Calculated properties

| crystal | symmetry | system | theory | cell volume per atom [Å^3/atom] | experiment |
|---|---|---|---|---|---|
| Ba2 O6 Ti1 Zr1 | P4/mmm, #123 | - | DFT (PBE) | 14.1 | - |
| Co7 Ge6 Zr4 | Im-3m, #229 | - | DFT (PBE) | 14.5 | - |
| ordered Sn0.25Ge0.625Si0.125 | P3m1, #156 | - | GFN1-xTB (tight binding) | 26.0 | - |
| Cu1 In1 Te2 | R3m, #160 | -0.8% biaxial strain in the (0001) plane | DFT (PBEsol) | 29.0 | unstrained Cu1 In1 Te2 (I-42d): volume = 29.33 Å³/atom (diffraction) |
| Cu7 In1 O4 | C2/m, #12 | - | DFT (PBE) | 14.7 | - |
| S2 Se2 Ta1 W1 | P3m1, #156 | +0.75% uniaxial strain along [11-20] | PBE+D3(BJ) | 19.4 | - |
| ordered Sn0.2Si0.8 | Cm, #8 | +1% biaxial strain in the (010) plane | DFT (PBE) | 23.4 | - |
| BCT-ZnO | - | - | PET-OMat-S (machine-learned potential) | 13.0 | ZnO (P63mc): volume = 11.90 Å³/atom (293 K, diffraction) |